BaPtIn2 (Cmcm) / PET-OMat-S (machine-learned potential) / cell volume per atom 28 Å^3/atom
Fe4Ge (I4/m), (110) surface, 13.1 Å film / HSE12s (remark: doubtful) / electron work function 3.8 eV
Rb2CuF5 (P4/mmm), neutral Cu interstitial, 32-atom cell / LC-ωPBE / theoretical energy separation between the highest filled and lowest empty states 7.847 eV / net spin magnetic moment per cell 1 μ_B / maximum local spin moment 1.291 μ_B
monoclinic Ge₂Bi₂Se₅ (Cm, monoclinic), (010)-oriented surface, 8.6 Å film / TM (remark: doubtful: it includes the strain energy of another functional's geometry) / E_surf 0.3 J m-2
hexagonal HfNi₃Ge₂ (P6₃/mmc, hexagonal) / rVV10 / density of states within about 0.4 eV of the Fermi energy 0.572 states/eV per atom
tetragonal Rh₃Cu (I4/mmm, tetragonal), (100)-oriented surface, 7.5 Å film / r2SCAN meta-GGA / theoretical band-gap energy 0.0 eV
Ru2Rh3Co5 (P3m1), Fe substituting for Co (site 5 of 5), 20% Fe / r2SCAN meta-GGA / cell parameter a 2.643 angstrom / c 20.80 angstrom / average nearest-neighbor distance at the 12-coordinate dopant site 2.636 angstrom / relative change in volume per atom 0.964 %
Ti3InAl2 (P4/mmm), (101) surface, 8.4 Å film / r2SCAN meta-GGA / density of states within about 0.2 eV of the Fermi energy 0.991 states/eV per atom
Sn5GeSi6N16 (P1) / HSE06 hybrid DFT / cell volume per atom 13 Å^3/atom
rhombohedral Na₂PbGeCl₆ (R3, rhombohedral) / vdW-DF3-opt2 / E_f -1.5 eV per atom
MgCd3SeTe3 (P3m1), (11-20) surface, 11.3 Å film / GGA-PBEsol / VBM depth below vacuum 5.5 eV
monoclinic Y₄N₂STe₂ (C2/m, monoclinic) / r2SCAN+D3(BJ) / electron effective mass 0.63 m0
Cs2CaClI3 (Immm), (010) surface, 12.1 Å film / HISS / VBM depth below vacuum 6.6 eV
Pd2AuAgSn4 (P-3m1), (11-20) surface, 10.4 Å film / r2SCAN meta-GGA / electron work function 4.4 eV
orthorhombic Ti₃NSe (Cmcm, orthorhombic), tellurium at the selenium position (Te_Se), 1 in 6 / PET-OMat-S (machine-learned potential) / substitution energy E_sub 1.4 eV
trigonal Zr₃Cu₄Ge₂ (P31m, trigonal), lithium at the copper position (Li_Cu) (9-fold site), 1 in 12 / r2SCAN meta-GGA / density of states within about 0.4 eV of the Fermi energy 0.368 states/eV per atom
tetragonal Mg₂HgZnS₄ (I-42m, tetragonal), (100)-oriented surface, 8.5 Å film / HSE06 hybrid DFT / theoretical band-gap energy 2.7 eV
trigonal trisodium bismuthide (P-3c1, trigonal), (10-10)-oriented surface, 13.5 Å film / HSE06 hybrid DFT / theoretical Eg^dir 0.282 eV; vs measured: Na3Bi (P63/mmc): band gap = 0.36 eV (film, 1 layer, 5 K, scanning tunnelling spectroscopy)
orthorhombic Sr₂MgAg₃Bi₄ (C222, orthorhombic) / HSE06 hybrid DFT / density of states within about 0.4 eV of the Fermi energy 0.120 states/eV per atom
monoclinic Hf₄S₅Te₃ (Pm, monoclinic), neutral native hafnium interstitial (Hfᵢ), 24-atom cell, from the pure elements / DFT-LDA (remark: doubtful: it includes the strain energy of another functional's geometry) / energy of formation -1.1 eV
cubic VAl₁₂ (Im-3, cubic), mercury at the aluminum position (Hg_Al), 1 in 24 / HSE06 hybrid DFT / density of states within about 0.4 eV of the Fermi energy 0.426 states/eV per atom
tetragonal Cs₂PbCrCl₆ (I4/m, tetragonal), antimony at the lead position (Sb_Pb), 1 in 4 / r2SCAN meta-GGA / density of states within about 0.4 eV of the Fermi energy 0.162 states/eV per atom / spin polarisation near the Fermi level 99.96 % / net spin magnetic moment per cell 17 μ_B / maximum local spin moment 3.811 μ_B
ZrVCu2Ge4 (P4mm), Ga substituting for Ge (next to 4 Cu and 4 V), 1 in 16 / DFT-LDA / density of states within about 0.4 eV of the Fermi energy 0.366 states/eV per atom
hexagonal Sr₃PdSn₃Bi₂ (P-62m, hexagonal), (10-10)-oriented surface, 14.1 Å film / r2SCAN+SOC (remark: doubtful: it includes the strain energy of another functional's geometry) / E_surf 0.4 J m-2